First-principles data

- CsK2Au3S3 in Cmcm: r²SCAN+rVV10 ΔE_f -0.85 eV atom⁻¹
- Li2Pt(OH)6 (lithium hexahydroxyplatinate) in C2: r²SCAN+rVV10 ΔE_f -1.25 eV atom⁻¹
- AgTaCl7 in C2/m: r²SCAN+rVV10 ΔE_f -1.27 eV atom⁻¹
- Tl2Hg3Se4 in C2/c, compare: mixture: RPBE volume calculated with the RPBE functional 44.32 Å³ per atom, RPBE formation energy -0.215 eV atom⁻¹; vs expt.: volume 27.26 Å³/atom (293 K, diffraction)